{"formula": "GeSbAsTe", "sg": "R3m, #160", "xc": "vdW-DF3-opt2", "average volume per atom [Å³ per atom]": 27.9}
{"formula": "RaZnTe2", "sg": "I-4m2", "xc": "r²SCAN", "average volume per atom [Å³ per atom]": 34.5}
{"formula": "Li5Mn3O8", "sg": "C2/m, #12", "xc": "r2SCAN+U+rVV10", "average volume per atom [Å³ per atom]": 8.4}
{"formula": "Ca2ZnN2", "sg": "I4/mmm, #139", "experimental value": "volume = 16.26 Å³/atom (diffraction)", "xc": "HSE06", "average volume per atom [Å³ per atom]": 16.1}
{"formula": "Ag3V2F14", "sg": "C2/m", "xc": "r2SCAN+U", "average volume per atom [Å³ per atom]": 19.6}
{"formula": "chromous orthosilicate", "sg": "I41/amd, #141", "experimental value": "Cr2SiO4 (Fddd): volume = 10.89 Å³/atom (diffraction)", "xc": "r2SCAN+U", "average volume per atom [Å³ per atom]": 11.8}
{"formula": "UCu2Sn", "sg": "P63/mmc", "xc": "GGA-PBE", "average volume per atom [Å³ per atom]": 19.0}
{"formula": "RbLiZrF6", "sg": "Immm, #71", "xc": "r²SCAN", "average volume per atom [Å³ per atom]": 15.2}
{"formula": "Cs3CdBr5", "sg": "I4/mcm, #140", "experimental value": "volume = 40.29 Å³/atom (diffraction)", "xc": "r2SCAN+rVV10", "average volume per atom [Å³ per atom]": 39.0}
{"formula": "Ti4NiBe", "sg": "Cmmm, #65", "xc": "r2SCAN+rVV10", "average volume per atom [Å³ per atom]": 14.4}
{"formula": "MnSiN2", "sg": "Pna21", "experimental value": "volume = 10.89 Å³/atom (diffraction)", "xc": "r²SCAN", "average volume per atom [Å³ per atom]": 10.7}
{"formula": "BaRhSn", "sg": "P63/mmc, #194", "xc": "r²SCAN", "average volume per atom [Å³ per atom]": 29.8}
{"formula": "Na2Ta3Cl9", "sg": "C2/m, #12", "xc": "r2SCAN+rVV10", "average volume per atom [Å³ per atom]": 22.6}
{"formula": "Rb2InBr5", "sg": "I4mm, #107", "xc": "HSEsol", "average volume per atom [Å³ per atom]": 38.5}
{"formula": "LiRhSi2O6", "sg": "C2/c, #15", "xc": "r2SCAN+rVV10", "average volume per atom [Å³ per atom]": 10.3}
{"formula": "BaFeH8", "sg": "I-4m2, #119", "case": "spin-unpolarized", "xc": "r²SCAN", "average volume per atom [Å³ per atom]": 9.3}
{"formula": "YSF", "sg": "P63/mmc", "experimental value": "volume = 19.75 Å³/atom (diffraction)", "xc": "r²SCAN", "average volume per atom [Å³ per atom]": 19.8}
{"formula": "NaSrI3", "sg": "P3m1, #156", "case": "spin-unpolarized", "xc": "r2SCAN+rVV10", "average volume per atom [Å³ per atom]": 41.9}
{"formula": "Cs2MgHgF6", "sg": "P4/mmm, #123", "xc": "r2SCAN+rVV10", "average volume per atom [Å³ per atom]": 16.5}
{"formula": "Er2CoPa4O14", "sg": "C2/m, #12", "xc": "r2SCAN+U", "average volume per atom [Å³ per atom]": 12.5}
{"formula": "SeICl3", "sg": "I-43m, #217", "xc": "r2SCAN+D4", "average volume per atom [Å³ per atom]": 34.2}
{"formula": "rock-salt holmium(III) nitride", "experimental value": "volume = 14.47 Å³/atom (diffraction)", "xc": "r²SCAN", "average volume per atom [Å³ per atom]": 14.3}
{"formula": "TiSn2O4", "sg": "P21/c, #14", "xc": "r2SCAN+rVV10", "average volume per atom [Å³ per atom]": 15.2}
{"formula": "Sc3Ru2Si3", "sg": "Cmcm", "xc": "GGA-PBE", "average volume per atom [Å³ per atom]": 17.0}